Simulation summary

Calculations on AlF3 [Pm-3m] with GW (G₀W₀@PBEsol) yield a calculated bandgap of 12.28 eV. As measured, AlF3 (R-3c) has a band gap of 11.0 eV (approximate value). With HSE06, we obtain for K2AgSb [Cmcm] a calculated bandgap of 1.74 eV. With HSE06@PBE, we obtain for hexagonal boron nitride [P-6m2] (biaxially strained by +2% in the (0001) plane) a calculated bandgap of 5.56 eV. When unstrained BN (P-6m2) is measured, the optical gap is 6.04 eV (deep-UV cryogenic micro-photoluminescence of the exciton). With PBE, we obtain for NbWV2Se8 [P3m1] (at 6 GPa) a calculated bandgap of 0.00 eV. Calculations on orthorhombic trinickel aluminide [Pmmn] with LDA yield a calculated bandgap of 0.00 eV. As measured, Ni3Al (Cu3Au type, Pm-3m) has a band gap of 0 eV (a metal, no gap). With HSE06, we obtain for orthorhombic HfZr₂TiO₈ [C222] a calculated bandgap of 4.58 eV. With PBE, we obtain for a nanosheet of SnSSe (under an in-plane biaxial strain of +1.5%) a calculated bandgap of 1.04 eV. With HSE06@PBE, we obtain for hexagonal HfSiC₂ [P6₃mc] a calculated bandgap of 1.87 eV.